Bi2FeCoO8 (Cmmm, No. 65), at a pressure of 3 GPa
functional: r2SCAN
unit-cell edge length a: 6.476 Å
length of lattice vector b: 6.489 Å
c-axis length: 6.544 Å
crystal density: 7.980 g/cm3
average nearest-neighbor distance ⟨dNN⟩: 1.918 Å
smallest first-neighbour distance of cobalt: 1.861 Å

C14H8Se2 (Pbca), at 1 GPa
functional: HSE06+D3
calculated E_gap: 3.25 eV

Na3PTe4 (Pmn21)
functional: r2SCAN+D3(BJ)
remark: doubtful: it includes the strain energy of another functional's geometry
E_form: -0.57 eV per atom

manganese selenide (MnSe) (P-3m1, No. 164), (0001)-plane biaxial strain: +1%
functional: rev-vdW-DF2
cell volume per atom: 22.9 A^3/atom
expt.: unstrained MnSe (P63mc): volume = 24.70 Å³/atom (diffraction)

RuFeNi4 (Pmmm)
functional: MACE-MPA-0 (machine-learned potential)
E_form: 0.02 eV per atom

LaNd2SnO (P4/mmm), +2% biaxial strain in the (001) plane
functional: HSE06
calculated E_gap: 0.00 eV

NbSBr2 (C2, No. 5)
functional: PBEsol
calculated direct band gap: 0.949 eV

Sn3GeO8 (C222, No. 21)
functional: HSE06
calculated E_gap: 3.35 eV